According to DFT (r2SCAN), Ni2ZrGe (space group P21/c) has an average volume per atom of 14.3 Å³/atom.

According to DFT (r2SCAN), CaLa5Te8 (space group I-4) has an average volume per atom of 32.7 Å³/atom.

At the DFT (r2SCAN) level, MoNi9Ga2 (space group P4/mmm) shows an average volume per atom of 11.2 Å³/atom.

At the DFT (r2SCAN) level, HfZrN2 (space group P4/mmm) shows an average volume per atom of 11.8 Å³/atom.

At the DFT (r2SCAN) level, TiW (space group Cmmm) shows an average volume per atom of 16.0 Å³/atom.

According to r²SCAN+rVV10, alpha-Ta2C (space group P-3m1) has an average volume per atom of 13.7 Å³/atom. In experiments on Ta2C (P-3m1), the volume is 13.77 Å³/atom (293 K, diffraction).

According to r²SCAN+rVV10, Al2SbAs (space group I-42d) has an average volume per atom of 25.8 Å³/atom.

At the DFT (r2SCAN) level, La3Ni3Ga (space group Cmcm) shows an average volume per atom of 21.2 Å³/atom.